Simulation summary

formula	symmetry	case	theory	computed bandgap [eV]	observed
KTl2InF4	Pm, monoclinic	-	HSE06 hybrid DFT	2.8	-
Mg3ZnO4	P-6m2	-	revPBE0	4.8	-
ordered Ge0.375Si0.625	R3m, rhombohedral	uniaxially strained by -1.6% along [0001]	DFT (PBEsol)	0.3	-
Ta6Te3S	Amm2	-1% uniaxial strain along [010]	HISS+SOC	0.0	-
Cu2GaAlTe4	I-42m	on the lattice of Cu2InAlTe4	HSE06 hybrid DFT	0.9	Cu2GaAlTe4 (alloy, I-42d): band gap = 1.42 eV (nanostructure)
Co2NiGe2	R3m, rhombohedral	uniaxially strained by +1.6% along [11-20]	HSE06 hybrid DFT	0.0	-
RuPSe	P21/c, monoclinic	biaxially strained by +2.25% in the (001) plane, cell otherwise fixed	HSE06 hybrid DFT	1.1	-
In4Al3Sb3As4	R3m, rhombohedral	-	DFT (PBEsol)	0.0	-